DFT results

Formula, Symmetry, System, Method, Remark, Result, measured
Ni2AgSi, P4/mmm, -, SCAN+rVV10, doubtful: it includes the strain energy of another functional's geometry, enthalpy of formation -0.28 eV/atom, -
GaNbO4, I-4, "Zn substituting for Ga, 1 in 4", r²SCAN, -, calculated largest E_g near the Fermi energy 5.512 eV; calculated energy of the lowest unoccupied state relative to the highest occupied state 0.000 eV, -
Sc2HfN2, R-3m, "neutral Sc-site vacancy (V_Sc), supercell of 35 atoms", r²SCAN, -, "avg. 1NN radial relaxation around the defect (+ outward, − inward) 0.094 Å; largest host-atom relaxation distance 0.094 Å", -
Y4Si3GeO14, P21, -, SevenNet-0+D3(BJ) (machine-learned potential), -, enthalpy of formation -3.17 eV/atom, -
MgLaZn2In(100) surface, I-4m2, 6.6 Å thick film, HSE12+SOC, -, workfunction 3.63 eV, -
monoclinic InVO4, C2/m, "Sb substituting for In (site 1 of 2), 1 in 4", r2SCAN+D3(BJ), -, substitution energy 1.82 eV, -
chalcopyrite silver gallium selenide, -, "Hg dopant on an Ag site (Hg_Ag), doped with 25% mercury", r²SCAN, -, a-axis lattice constant 6.108 Å; c-axis length 11.02 Å; average nearest-neighbor distance at the 4-coordinate dopant site 2.782 Å; volume change per atom 3.338 %, -
Pb5STe3Se, Imm2, -, r²SCAN, -, average volume per atom 32.1 Å3/atom, -
germanium monosulfide, -, "N dopant on a S site (N_S) in a sheet, doped with 11.1% nitrogen", HSE06, "doubtful: a missing or small moment may come from starting with too little spin, or none", workfunction 6.20 eV, -
TaCo2Al, Fm-3m, "Hg substituting for Al, 1 in 8", HSE06, doubtful: it includes the strain energy of another functional's geometry, substitution energy 3.01 eV, -
tantalum diselenide, R-3m, "two-dimensional structure, 1L", HSEsol, -, workfunction 4.77 eV, "TaSe2 (P63/mmc): work function 5.5 eV (film, 4 layers, in-situ ultraviolet photoemission)"
Ni2AuSn4, R-3m, "Zn dopant on an Au site (Zn_Au), 1/4 substitution", PBEsol, doubtful, substitution energy 0.44 eV, -
GeSi11, R3, "Sn substituting for Ge, 1 in 4", evGW@r2SCAN, -, calculated largest E_g near the Fermi energy 0.963 eV; calculated energy of the lowest unoccupied state relative to the highest occupied state 0.963 eV, -
AuGeTe4, -, "film with its surfaces parallel to the (100) planes, ~10 Å thick, indexed on the ordered crystal's axes, outermost Te replaced by S", r²SCAN, -, workfunction 5.93 eV, -
Ta4GaB(110) surface, P4/mcc, 8.5 Å thick film, r²SCAN, -, average distance from each atom to its closest neighbor 2.405 Å; extent of the slab's atomic coordinates along the surface normal 7.684 Å; shortest interatomic distance 2.360 Å, -
ZrTiSn, P31m, -, r²SCAN, -, a-axis lattice constant 7.474 Å; c-axis length 3.884 Å, -
Ba2Pd4Sn3Bi, P-4m2, "Cd dopant on a Sn site (Cd_Sn) (4-fold site), 1/9 substitution", BEEF-vdW, -, N(E) within ~0.4 eV of E_F 0.528 states/eV per atom, -
RbKCu2H4, F-43m, -, LDA, doubtful: the cell's symmetry or starting geometry may have kept it from a lower structure, G_H 28.33 GPa; VRH-averaged elastic modulus E 72.31 GPa, -
SrAl, -, "(10-10) film, about 12 Å thick", HSE06, -, N(E) within ~0.2 eV of E_F 0.647 states/eV per atom, -
Ca3Ga4Al2, C2/m, "neutral Al-on-Ca antisite (Al_Ca) (13-fold site), relative to the pure elements, supercell of 27 atoms", LDA, doubtful: it includes the strain energy of another functional's geometry, formation energy E_f 2.04 eV, -
Zr5Sn3C, P63/mcm, "neutral Sn-on-Zr antisite (Sn_Zr) (8-fold site), relative to the pure elements, supercell of 36 atoms", PBEsol, -, formation energy E_f 1.41 eV, -
vesignieite BaH2Cu3V2O10, C2/m, -, r2SCAN0, not the ground state, calculated energy of the lowest unoccupied state relative to the highest occupied state 4.478 eV; largest local magnetic moment (spin contribution) 0.818 Bohr magnetons, -
LaAuS2(001) surface, Pmma, 17.3 Å thick film, HSE06, -, calculated energy gap 1.18 eV, -
SC16 gallium arsenide(001) surface, -, 3.5 Å thick film, HSE06, -, calculated energy gap 2.38 eV, "bulk GaAs (cubic, F-43m): band gap 1.42 eV (direct)"